With DFT (PBE), we obtain for a slab model of the (100) surface of AlMn2Sb (slab thickness of about 10 Å, indexed in the ordered cell, Sb atoms nearest the surface replaced with Pb) a work function of 4.13 eV. With PW91, we obtain for I substituting for Te in a sheet of HfSeTe (8.33% I) (remark: doubtful) a work function of 4.53 eV. With r2SCAN meta-GGA, we obtain for PtRh(10-10) (space group R-3m, rhombohedral) (3.9 Å thick film) a work function of 5.28 eV. With revPBE, we obtain for a slab model of the (110) surface of PbYPS (slab thickness of about 12 Å, indexed in the ordered cell, Y atoms nearest the surface replaced with Bi) a work function of 3.44 eV. With DFT (PBE), we obtain for the (100) surface of PtBi2 (space group I4/mmm) (6.8 Å film) a work function of 4.34 eV. With DFT (PBEsol), we obtain for the (0001) surface of CoNi2 (space group P-3m1) (12.0 Å film) a work function of 5.02 eV. With PBE+D3, we obtain for ordered Ge0.5Si2.5C(11-20) (space group R3m, rhombohedral) (8.2 Å thick film) a work function of 4.57 eV. With DFT (PBE), we obtain for SnLi(110) (space group P2/m, monoclinic) (10.8 Å thick film) a work function of 3.81 eV. Calculations on the (11-20) surface of Si2CGe (space group R3m) (10.0 Å film) with r2SCAN meta-GGA yield a work function of 4.57 eV. Calculations on hexagonal manganese antimonide(11-20) (8.2 Å thick film) with DFT (PBE) yield a work function of 4.32 eV. With DFT-LDA, we obtain for CoMnP(010) (space group Pnma, orthorhombic) (5.1 Å thick film) a work function of 4.55 eV. With r2SCAN meta-GGA, we obtain for VHfSi4(010) (space group Amm2, orthorhombic) (7.1 Å thick film) a work function of 4.66 eV. With DFT (PBE), we obtain for CsCl-type AgLi(110) (space group Pm-3m, cubic) (13.2 Å thick film) a work function of 3.41 eV. With DFT (PBEsol), we obtain for a (111) film of ThTl3 (about 11 Å thick, with Y for the outermost Th) (remark: doubtful) a work function of 3.96 eV. With DFT (PBEsol), we obtain for InPt2As(100) (space group Pmn2_1, orthorhombic) (3.7 Å thick film) a work function of 4.39 eV. Calculations on the (001) surface of Ta2TiC3 (space group Immm) (4.7 Å film) with DFT (PBE) yield a work function of 4.16 eV. With r2SCAN+D3(BJ)-ATM, we obtain for ScTe2Sb3Se(11-20) (space group R3m, rhombohedral) (10.4 Å thick film) a work function of 4.24 eV. Calculations on a Bi substitutional on Ta in a sheet of SnTaS4 (site fraction 1/6) with DFT (PBEsol) yield a work function of 5.53 eV. Calculations on the (100) surface of WMo (space group Cmmm) (6.3 Å film) with DFT (PBEsol) yield a work function of 4.10 eV. Calculations on a 2D sheet of SnZrS2Se2 (space group Pm, monoclinic) (layer number N = 1) with DFT-LDA (remark: doubtful) yield a work function of 6.04 eV. Calculations on TaLaSr2As4(100) (space group C2/m, monoclinic) (21.4 Å thick film) with vdW-DF2 yield a work function of 1.18 eV. With DFT (PBEsol), we obtain for silicon-II(001) (4.6 Å thick film) a work function of 3.97 eV. Experiment gives Si (Fd-3m) a work function of 4.85 eV (single crystal, (001) face, 2x1 reconstructed clean surface). With DFT (PBE), we obtain for NbWSi4(001) (space group I4_1/amd, tetragonal) (8.0 Å thick film) a work function of 4.29 eV. Calculations on the (110) surface of Ni3Ga4 (space group C2/m) (10.9 Å film) with vdW-DF-C09 yield a work function of 4.22 eV. With rev-vdW-DF2, we obtain for tungsten(110) (11.2 Å thick film) a work function of 5.02 eV. Measurements on it find a work function of 5.25 eV (bcc, single crystal, (110) face, field emission retarding potential). Calculations on a Sb substitutional on S in a sheet of germanium monosulfide (25% Sb substitution) with r2SCAN meta-GGA yield a work function of 4.34 eV. With DFT (PBEsol), we obtain for IrNiSi2(100) (space group Pmn2_1, orthorhombic) (3.4 Å thick film) a work function of 4.60 eV. Calculations on a 2D sheet of monoclinic molybdenum ditelluride (layer number N = 1) with DFT-LDA yield a work function of 4.69 eV. Experiment gives MoTe2 (1T' (monoclinic), P21/m) a work function of 4.5 eV (film, UPS). Calculations on molybdenum phosphide(11-20) (space group P-6m2, hexagonal) (8.1 Å thick film) with DFT-LDA yield a work function of 4.61 eV. Calculations on a neutral vacant Te site in a sheet of Sc2SeTe2 (35-site supercell) with WC (remark: doubtful) yield a work function of 4.67 eV. With DFT (PBEsol), we obtain for the (100) surface of CoNiSi4 (space group C2/m) (18.5 Å film) a work function of 4.95 eV. Calculations on In2MgSb(010) (space group Cm, monoclinic) (6.2 Å thick film) with DFT (PBEsol) yield a work function of 4.10 eV.